{"compound": "HfZrSnSe6", "system": "two-dimensional structure, under an in-plane biaxial strain of +1.5%", "method": "DFT-PBEsol", "calculated energy band gap [eV]": 0.47}
{"compound": "BN", "space_group": "P63/mmc", "system": "started as NiAs type", "method": "GW (G0W0 from PBE)", "calculated energy band gap [eV]": 1.97, "experiment": "BN (hexagonal layered, P63/mmc): band gap = 6.08 eV (two-photon excitation spectroscopy)"}